## Mg4N12OP6 in I-43m, No. 217
r2SCAN meta-GGA results
atomic volume: 11.5 Å³ per atom

## CrF6Fe in R-3, No. 148
r2SCAN+U results
atomic volume: 12.1 Å³ per atom

## Sr3TaO6 in P21/c
r2SCAN meta-GGA results
atomic volume: 15.2 Å³ per atom

## NaCrGe2O6 in C2/c
r2SCAN+U results
atomic volume: 11.4 Å³ per atom
experiment: volume 11.41 Å³/atom (295 K, diffraction)